Tl2C2O5 in C2/c by HSE06 hybrid DFT -> calculated band gap 4.41 eV
BaNiAs in P63/mmc by DFT (PBE) -> crystal density 6.18 g cm⁻³, crystal binding energy relative to isolated atoms 3.93 eV/atom, Fermi-level density of states 0.96 per eV per atom
MgSiO3 (magnesium metasilicate) in C222_1 by r2SCAN meta-GGA -> volume per atom 12.9 Å3/atom; vs measured: MgSiO3 (Pbca): volume 10.42 Å³/atom (diffraction)
HfO(TeO3) in P21/c, (100) surface by r2SCAN+rVV10 -> depth of the valence band maximum below the vacuum level in semilocal DFT 5.81 eV, semi-local DFT electron affinity (EA) 1.83 eV
K2TaF7 (potassium fluorotantalate) in P2_1/c by r2SCAN meta-GGA -> magnetic moment per atom 0.00 Bohr magnetons per atom
LiInGeO4 in P4122 by r2SCAN+rVV10 -> formation energy from the elements -1.99 eV/atom
(0001)-oriented NaTi3P4 surface in R-3m by r2SCAN meta-GGA -> electron work function 1.80 eV
(001)-oriented RbPd2Ge2 surface in I4/mmm by r2SCAN meta-GGA -> surface energy 0.32 J m⁻²
surface of Si–CH2–Si dimers terminated by H (left) and CH3 (right), strained by +1 percent by VASP (PBE, half hole) -> left-atom Si 2p BE shift 0.43 eV, Si 2p binding energy shift of the right atom 0.67 eV
ThSn3N in R-3m by DFT (PBE) -> magnetic moment per atom 0.00 Bohr magnetons per atom
ErNiC2 in Amm2, (111) surface by PET-MAD -> energy of the N2 dissociation transition state, optimised and evaluated with a machine-learned interatomic potential 1.26 eV, machine learning force field (MLFF) energy of nondissociative N2 adsorption at MLFF-relaxed geometries -1.08 eV, E_ads(dissociated N2, adjacent fragments, MLIP//MLIP) 0.10 eV
defect in silicon comprising 1 added As, 1 added C and 3 missing Si (geometry 393458) by our DFT code (PBEsol) -> ΔE vs. initial structure -0.61 eV
LaNiBi2 in P4/nmm by r2SCAN meta-GGA -> crystal density 9.70 g cm⁻³, energy above the convex hull of competing phases 33 meV atom⁻¹, crystal binding energy relative to isolated atoms 3.91 eV/atom, Fermi-level density of states 0.73 per eV per atom
Li3BN2 (lithium boron nitride) in P4_2/mnm, (001)-oriented surface by r2SCAN+rVV10 -> surface energy 1.04 J m⁻²
LiSr2Cu3Se4 in Pmc2_1 by r2SCAN+rVV10 -> volume per atom 20.4 Å3/atom
BiCuOSe (bismuth copper oxyselenide) in P4/nmm by r2SCAN+rVV10 -> crystal density 8.93 g cm⁻³, energy above the convex hull of competing phases -11 meV atom⁻¹, crystal binding energy relative to isolated atoms 3.80 eV/atom; vs measured: density 8.9 g/cm³ (298 K, theoretical density from cell)
BeMoO4 (beryllium molybdate) in P3_121 by r2SCAN meta-GGA -> r2SCAN-calculated ε_inf 3.06
K8(O2)(PO4)2 in C2/m by r2SCAN meta-GGA -> magnetic moment per atom 0.00 Bohr magnetons per atom
Cu9Mg7Al9Te25 in P1 by r2SCAN meta-GGA -> formation energy from the elements -0.58 eV/atom
La2IrSi in I4/mmm, non-spin-polarized by r2SCAN+rVV10 -> formation energy from the elements -0.51 eV/atom
NaB2AsO6 in Pna2_1 by r2SCAN meta-GGA -> formation energy from the elements -2.07 eV/atom
Mg2Au3PaO6 in C2/m by r2SCAN meta-GGA -> calculated band gap 1.85 eV
(0001)-oriented Cd2SCl2 surface in P-3m1 by r2SCAN+rVV10 -> surface energy 0.11 J m⁻²
NV in diamond (charge state −1, cap: 3 × Si) by VASP (PBE) -> zero-field splitting D 2555 MHz, rhombic zero-field splitting parameter E 1.16 MHz, a_iso(¹³C) at C1 81.8 MHz, ¹³C anisotropic hyperfine parameter b (C1 site) 26.4 MHz
Tb3Al6C6H2 in R-3m by r2SCAN meta-GGA -> percentage of total facet area from the dominant form in the equilibrium morphology 47 %, elongation of the equilibrium crystal shape 1
tetragonal ZrOS in P4/nmm by r2SCAN+D4 -> volume per atom 13.7 Å3/atom; vs measured: ZrOS (P213): volume 15.40 Å³/atom (diffraction)
WS2 with 10^20.7 niobium dopant atoms per cubic centimetre, synthesized at 1100 °C with the anion share set to 0.5 by VASP (PBEsol with hybrid band edges) -> log10 of the hole concentration in cm⁻³ 20.70, log10 of the solid solubility limit in atoms/cm³ 20.40
(110)-oriented Ta2Os surface in I4/mmm by r2SCAN meta-GGA -> electron work function 4.60 eV
AcRu2 in P6_3/mmc by DFT (PBE) -> formation energy from the elements 0.07 eV/atom
(0001)-oriented Cs3C8 surface in P-6m2, terminated at a different atomic plane by r2SCAN+rVV10 -> electron work function 1.94 eV
MgHfN2 in R-3m by r2SCAN meta-GGA -> bulk modulus B 197 GPa
NpAl2 in Fd-3m by r2SCAN meta-GGA -> volume per atom 20.2 Å3/atom